DFT results

According to BEEF-vdW, tin at the copper position in wurtz-stannite ZnCu2SiS4 (1/8 substitution) (remark: doubtful: it includes the strain energy of another functional's geometry) has a substitutional energy of 2.44 eV.
At the DD-r²SCANH level, arsenic at the selenium position (site 1 of 2) in SrCa5Se6 (strontium calcium selenide) (space group C2/m) (1/18 substitution) (remark: doubtful: differences from other cells or methods may come from unequal k-meshes, smearings or other settings) shows a largest on-site spin moment of 0.583 μ_B.
At the r²SCAN+rVV10 level, the (10-11) surface of Ni2AuSn4 (space group R-3m) (3.6 Å film) shows a surface formation energy of 0.99 J m⁻².
At the PBEsol level, a neutral titanium-on-strontium antisite in ordered SrZr0.5Ti0.5O3 (space group C2/m) (relative to the pure elements, supercell of 30 atoms) shows a formation enthalpy of 3.46 eV.
According to r²SCAN+D3(BJ)-ATM, oxygen at the nitrogen position (next to 4 Al and 2 Ga) in Ga2Al5N7 (gallium aluminum nitride) (space group C2/m) (1/21 substitution) has a calculated max. energy gap near E_F of 3.550 eV and a calculated HOMO-LUMO gap of 0.000 eV.
At the r2SCAN level, the NiZr2AsP (11-20) surface (space group P6_3/mmc) (film 5.7 angstroms in thickness) shows a N(E) within ~0.2 eV of E_F of 0.599 states/eV per atom.
According to PBEsol, the (11-20) surface of AgTlO2 (space group R-3m) (3.4 Å film) has a VBM depth below vacuum of 5.60 eV.
According to HSE06, a neutral arsenic vacancy defect in Cs2Cd2AsBi (space group P4mm) (24 atoms per supercell) has a N(E) within ~0.4 eV of E_F of 0.148 states/eV per atom.
According to HSE06, a neutral germanium interstitial in Ge5Si2C (space group Cmm2) (relative to the pure elements, supercell of 32 atoms) (remark: doubtful: it includes the strain energy of another functional's geometry) has a formation enthalpy of 2.46 eV.
At the PBEsol level, a (10-11)-oriented surface of Ti2Au2C (titanium gold carbide) (space group R-3m) (film 5.2 angstroms in thickness) shows a calculated band gap E_g of 0.00 eV.
According to HSE06, ordered KScTe0.5Se0.5S (space group Cm) has a calculated band gap E_g of 1.85 eV.
Measurements on bulk HfN (Fm-3m) find a band gap of 0 eV (a metal, no gap). According to HSE06, the (10-10) surface of HfN (space group P63/mmc) (13.5 Å film) has a calculated band gap E_g of 0.00 eV.